Crystal, Space group, Case, Theory, Volume [Å³ per atom], measured
SiSe2, I-42d, -, LDA, 24.4, SiSe2 (Ibam): volume = 28.28 Å³/atom (diffraction)
intermetallic Ti2TaMoCu2, No. 99, periodic 1/1 multilayer, HSE06, 15.0, -
intermetallic WPtAl, No. 129, -, r2SCAN, 15.2, -
YGa2Sb (yttrium gallium antimonide), No. 123, -, PBEsol, 21.2, -
Hf2V4AsP, No. 38, periodic 1/1 multilayer, PET-MAD-S 1.6 (machine-learned potential), 15.3, -
Mo2SiGe3, Amm2, -, PBEsol, 14.4, -
intermetallic RhAuCd2In2, No. 99, periodic 1/1 multilayer, PET-MAD-S 1.6 (machine-learned potential), 22.5, -
NbMoN (niobium molybdenum nitride), No. 129, -, PET-OMat-S (machine-learned potential), 12.7, -
MgZnC (magnesium zinc carbide), No. 156, periodic 3/3 multilayer, PBEsol, 12.2, -
Mg2SiAl2, No. 10, -, HSE06, 17.9, -
zircon-type ZrSiO4, -, -, rigid-ion Morse (force field), 10.9, volume = 10.88 Å³/atom (diffraction)
Pd2NiPtSi2 (palladium nickel platinum silicide), No. 11, periodic 2/2 multilayer, r²SCAN+rVV10, 13.7, -